With PBEsol, we obtain for a Ta2NbC3(001) slab [I4/mmm] (6.7-Å-thick slab) a workfunction of 3.67 eV.

Calculations on a neutral O interstitial in CaFeP2O7 [P-1] (44-atom cell) with PBEsol yield a net spin magnetisation per cell of 18 μ_B and a largest on-site spin moment of 3.586 μ_B.

With r2SCAN, we obtain for Ta3W3C5 [Cm] a volume of 11.4 Å³/atom.

With PET-OMat-S (machine-learned potential), we obtain for a Zn-on-Ni substitution (Zn_Ni) (10-fold site) in PtNi3Ge2Si2 [Amm2] (1 in every 12 substituted) an energy of substitution of 1.41 eV.

Calculations on Al substituting for Si (site 2 of 2) in GeSi5N8 [I-4] (10% Al) with r2SCAN yield a lattice parameter a of 6.511 Å, a lattice parameter c of 6.585 Å, an average distance from the dopant site to its 4 nearest neighbors of 1.878 Å and a volume change per atom of 1.488 %.

With rSCAN, we obtain for Ca12SiGe3O4 [Pmm2] (remark: doubtful: it includes the strain energy of another functional's geometry) a formation energy from the elements of -1.72 eV per atom.

With r2SCAN, we obtain for SnGeSi4O12 [C222] a volume of 15.3 Å³/atom.

Calculations on a sheet of TaWS4 [C2/m] (1 layer) with PBE+D3(BJ) yield a workfunction of 5.84 eV.

Calculations on B2GaAl2P5 [R3m] with PBEsol yield a mass density of 2.985 g/cm3, an average nearest-neighbour interatomic distance of 2.126 Å, a lattice parameter a of 3.583 Å, a lattice parameter c of 45.05 Å and a B–neighbour distance averaged over the 4 closest atoms of 2.105 Å.

With HSE06@PBE, we obtain for a rock salt sodium bromide(110) slab (12.6-Å-thick slab) a theoretical VBM–CBM gap of 4.81 eV. Experimentally, bulk NaBr (Fm-3m) has a band gap of 7.1 eV.

With PBEsol, we obtain for defect chalcopyrite CdIn2Se4 [I-4] (remark: doubtful) a mean electronic dielectric constant ε∞ of 8.142 and a direction-averaged n(0) of 2.853.

Calculations on a Te5Se(100) slab [P2] (11.6-Å-thick slab) with HSE06@PBE yield a theoretical minimum direct band gap of 0.891 eV.